According to HSE06, Cd$_{3}$Co$_{2}$O$_{6}$ in No. 12 has a computed least direct gap of 2.50 eV.
According to HSE06, ZrCuSiAs-type LaZnAsO has a computed least direct gap of 1.35 eV, a density of 6.40 g/cm³ and an energy above competing phases of -119 meV/atom. Measurements on LaZnAsO (P4/nmm) find an optical gap of 1.5 eV (direct allowed; weak absorption tail below 3 eV, assigned with bulk data and calculations, optical absorption).
At the HSE06 level, CsNaCdSe$_{2}$ in No. 119 shows a computed least direct gap of 2.25 eV.
At the r2SCAN level, LiCdSb in No. 216 shows a computed least direct gap of 0.42 eV.
At the HSE06 level, MgGa$_{2}$I$_{8}$ in No. 12 shows a computed least direct gap of 2.87 eV.
According to HSE06, thallium pyrovanadate in No. 164 has a computed least direct gap of 3.29 eV and a computed band gap with spin-orbit coupling of 3.02 eV.
At the HSE06 level, Na$_{3}$BP$_{2}$ in No. 14 shows a computed least direct gap of 2.78 eV.
According to HSE06, CuBe$_{2}$BS$_{4}$ in No. 82 has a computed least direct gap of 3.05 eV.
At the r2SCAN level, sodium hexafluorohafnate(IV) in No. 162 shows a computed least direct gap of 8.35 eV.
At the HSE06 level, SbOCl in P21/m shows a computed least direct gap of 3.17 eV.
According to HSE06, ZnBe$_{4}$S$_{5}$ in No. 5 has a computed least direct gap of 4.10 eV, a density of 2.84 g/cm³ and an energy above competing phases of 22 meV/atom.
At the HSE06 level, beryllium carbonate in No. 167 shows a computed least direct gap of 6.88 eV, a density of 3.22 g/cm³ and an energy above competing phases of 314 meV/atom.
According to HSE06, LiGeSbTe$_{3}$ in No. 160 has a computed least direct gap of 1.32 eV.
At the r2SCAN level, HfPtSi in No. 216 shows a computed least direct gap of 2.47 eV.
At the HSE06 level, ilmenite cadmium metastannate shows a computed least direct gap of 2.87 eV and a computed band gap with spin-orbit coupling of 2.79 eV. Measurements on CdSnO3 (R-3) find a band gap of 3.07 eV (ilmenite).
At the HSE06 level, MoSBr in F-43m shows a computed least direct gap of 1.84 eV.
According to HSE06, mercurous sulphate in No. 13 has a computed least direct gap of 4.07 eV.
According to HSE06, Ga$_{7}$Sb$_{5}$Se$_{2}$I$_{2}$ in No. 44 has a computed least direct gap of 0.87 eV.
At the HSE06 level, Cu$_{3}$PoS$_{3}$Cl in No. 160 shows a computed least direct gap of 1.97 eV, a density of 5.25 g/cm³ and an energy above competing phases of -13 meV/atom.
According to HSE06, CaAl2Sb2 in R-3m has a computed least direct gap of 1.27 eV.
According to HSE06, LiCdF$_{3}$ in No. 161 has a computed least direct gap of 5.91 eV.
At the HSE06+D3 level, hexagonal GaTe in P63/mmc shows a computed least direct gap of 1.46 eV and a density of 5.68 g/cm³. In experiments on GaTe (P63/mmc), the smallest direct gap is 1.45 eV (film, optical transmission). In experiments on GaTe (monoclinic, C2/m), the density is 5.44 g/cm³.
According to HSE06, LiZn$_{2}$GaO$_{4}$ in No. 121 has a computed least direct gap of 3.58 eV, a density of 4.95 g/cm³ and an energy above competing phases of 14 meV/atom.
At the HSE06 level, SrMg$_{2}$N$_{2}$ in No. 164 shows a computed least direct gap of 2.91 eV.